Calculated properties

With BLYP, we obtain for A15 V3Pb [Pm-3n] (remark: without LO-TO splitting) a highest zone-center phonon frequency of 215 cm-1.
Calculations on Hg4S3Te [Amm2] (on the lattice of Cd4S3Te) with PBEsol (remark: without LO-TO splitting) yield a highest zone-center phonon frequency of 274 cm-1.
Calculations on MgSe2Sn [R-3m] with r²SCAN (remark: without LO-TO splitting) yield a highest zone-center phonon frequency of 229 cm-1.
With PET-OMAD-S (machine-learned potential), we obtain for Ag2CdLa [R-3m] (remark: without LO-TO splitting) a highest zone-center phonon frequency of 133 cm-1.
With rigid-ion Morse (force field), we obtain for pyrite-type O2Sn (under uniaxial strain of +1% in the [111] direction) (remark: without LO-TO splitting) a highest zone-center phonon frequency of 772 cm-1. As measured, unstrained O2Sn (rutile (cassiterite), P42/mnm) has a highest zone-centre phonon of 773 cm⁻¹ (Raman).
Calculations on CoRh7 [Fm-3m] with PET-OMat-S (machine-learned potential) (remark: not the ground state; without LO-TO splitting) yield a highest zone-center phonon frequency of 247 cm-1.
With HSE06, we obtain for chalcopyrite AgInSe2 (+1.5% biaxial strain in (110), no Poisson relaxation) (remark: without LO-TO splitting) a highest zone-center phonon frequency of 200 cm-1. In the lab, unstrained AgInSe2 (I-42d) shows a highest zone-centre phonon of 219 cm⁻¹ (single crystal, polarised far-infrared reflectivity at room temperature).
Calculations on FrGaS2 [C2/c] with PET-MAD-S 1.6+D3(BJ) (machine-learned potential) (remark: without LO-TO splitting) yield a highest zone-center phonon frequency of 385 cm-1.